First-principles data

crystal & space group & case & expt. & theory & remark & result \\
\hline
Pt$_2$Se$_3$Te & Pm & 2D form, 1-layer & - & HSE12s & - & calculated electronic band gap 1.38 eV \\
AgSn4 & C2/m & neutral Sn vacancy, 30-atom cell, Sn-rich & - & PET-MAD-S 1.6 (machine-learned potential) & - & E$_{form}$ 0.14 eV \\
Hf$_5$In & P$\bar{6}$2m & - & - & DFT-PBEsol & - & elastic tensor component C$_{33}$ 202.4 GPa; elastic tensor component C$_{44}$ 56.86 GPa; ν$_{VRH}$ 0.276; polycrystalline longitudinal sound velocity 3.851 km s⁻¹; v$_t$ (polycrystal) 2.144 km s⁻¹; elastic Debye temperature θ$_D$ 256.1 K \\
Cd$_2$Ge$_2$PAs$_3$ & C2 & - & - & DFT (LDA) & - & calculated electronic band gap 0.00 eV \\
BaMoF$_6$ & R$\bar{3}$m & - & - & PET-OMat-S (machine-learned potential) & - & atomic volume 15.9 Å³/atom \\
Ta2MoGa & P4/mmm & Sn substituting for Ga, 1 in 8 & - & rev-vdW-DF2 & - & D(E) averaged from about 0.4 eV below to about 0.4 eV above E$_F$ 0.594 states/eV per atom \\
SrCu$_2$As$_2$ & - & thin film exposing the (100) face, roughly 11 angstroms thick, using the ordered phase's crystallographic axes, outermost copper atoms replaced by silver & - & DFT-HSE06 & - & work function φ 4.02 eV \\
Tl$_2$SeCl$_2$Br$_4$ (101) surface & I4/m & 5.8 Å thin film & - & DFT (LDA) & doubtful: it includes the strain energy of another functional's geometry & surface energy γ 0.15 J m⁻² \\
BaOsCoO6 & P312 & (11-20) surface, 10.2 Å film & - & DFT-r2SCAN & - & electron affinity χ 5.22 eV \\
Sr$_2$CaI$_6$ & - & 2D form & - & DFT (LDA) & - & electron affinity χ 2.70 eV \\
zirconium diselenide & P6$_3$mc & 2D form, 2 ML & ZrSe2 (P-3m1): ionisation energy 6.12 eV (single crystal, (001) face, photoemission) & rev-vdW-DF2 & doubtful & ionization energy 5.75 eV \\
MoIr$_3$O$_8$ & R$\bar{3}$ & neutral V$_\text{O}$ (next to 3 Ir), cell size N$_{atoms}$ = 24 & - & DFT (LDA) & - & D(E) averaged from about 0.4 eV below to about 0.4 eV above E$_F$ 0.363 states/eV per atom \\
Os4Si3Ge & R3 & - & - & DFT-PBEsol & - & ν$_{VRH}$ 0.340; polycrystalline longitudinal sound velocity 4.900 km s⁻¹; v$_t$ (polycrystal) 2.415 km s⁻¹; elastic Debye temperature θ$_D$ 337.4 K \\
Pt$_3$PdNi$_4$ & P4mm & - & - & DFT-HSE06 & doubtful: it includes the strain energy of another functional's geometry & formation energy per atom -0.23 eV atom⁻¹ \\
alpha-PbCl2-type manganese(II) fluoride & - & - & MnF2 (rutile, P42/mnm): ordered moment 5.04 μB (single crystal, for Mn, high-energy nonresonant magnetic x-ray diffraction) & vdW-DF2 & not the ground state & largest single-site spin moment (m$_{max}$) 4.573 μB \\
MnNb$_2$S$_6$ & - & 2D form & - & DFT-HSE06 & - & largest single-site spin moment (m$_{max}$) 3.346 μB \\